DFT results

Compound & Symmetry & Case & measured & Functional & Volume [Å³/atom] \\
\hline
Sc4RuCo & I422 & - & - & DFT (PBEsol) & 19 \\
MgCdZn4S6 & Pmm2 & - & - & DFT (r2SCAN) & 21 \\
HfPtSSe3 & Pm & - & - & rVV10 & 23 \\
Ba2ScO3 & Immm & +0.75% uniaxial strain along [001] & - & rev-vdW-DF2 & 19 \\
RbHg2InSe4 & I222 & - & - & r²SCAN+rVV10 & 31 \\
ordered Au2Te0.5Se0.5 & P4mm & - & - & rVV10 & 27 \\
chalcopyrite AgInTe2 & - & pressurized to 1 GPa & AgInTe2 (I-42d) at ambient pressure: volume 33.02 Å³/atom (diffraction) & PET-MAD-S 1.6 (machine-learned potential) & 33 \\
LuAg2In & Fm-3m & - & - & DFT (r2SCAN) & 20 \\
BaSe3 & P-421m & +1.2% [100] uniaxial strain & unstrained BaSe3 (P-421m): volume 28.15 Å³/atom (diffraction) & DFT (PBEsol) & 27 \\
LuScHf2Ge8 & Cm & - & - & r²SCAN+SOC & 18 \\
Y2AlSi2 & Immm & - & volume 20.17 Å³/atom (diffraction) & PET-MAD-S 1.6 (machine-learned potential) & 20 \\
wurtzite InAs & - & +1% [11-20] uniaxial strain & unstrained InAs (F-43m): volume 27.79 Å³/atom (diffraction) & HISS & 28 \\
FrTlI2 & R-3m & - & - & DFT (r2SCAN) & 52 \\
BaY2O4 & Fd-3m & - & - & hybrid DFT (HSE06) & 18 \\
La2PtTe & R-3m & - & - & PET-OMat-S (machine-learned potential) & 31 \\
BaSrO8 & C2 & - & - & r²SCAN+D3(BJ)-ATM & 13 \\